## TiSnSe₄ (#156), chlorine dopant on a selenium site (site 3 of 4), 1 in 16
r2SCAN+D3(BJ) results
remark: doubtful
net spin magnetic moment per cell: 0.002 Bohr magnetons
largest atomic spin magnetic moment: 0.002 Bohr magnetons

## HfZrN2 (P4/mmm)
GGA-PBE results
density of electronic states g(E) within roughly 0.4 eV on either side of the Fermi level: 0.322 states/eV per atom
mixing energy relative to ZrN and HfN in the Fm3̄m structure: 0.504 meV per atom

## Sn₄SiC₄Ge (#82)
PBE+D3 results
remark: doubtful: it includes the strain energy of another functional's geometry
mixing energy relative to Si₅C₄Ge and Sn₅C₄Ge in the I4̄ structure: 22.70 meV per atom

## C15 HfFe2 (Fd-3m)
GGA-PBE results
unit cell dimension a: 6.979 Å
lab value: a = 7.02 Å

## Si6ON7 (Pm), far pair
PET-OMat-S+D3(BJ) (machine-learned potential) results
pair interaction energy E_int (negative values indicate attraction): 1.679 eV

## chalcopyrite AGSe(110), 6.3 Å film
HSE results
ionization potential: 6.37 eV

## AuCuSn2 (P-6m2), (11-20) surface, 8.6 Å film
MACE-MPA-0 (machine-learned potential) results
E_surf: 0.60 J m-2

## HfZr₂CN₂ (#156), phosphorus dopant on a carbon site, 25% P
GGA-PBE results
density of electronic states g(E) within roughly 0.4 eV on either side of the Fermi level: 0.302 states/eV per atom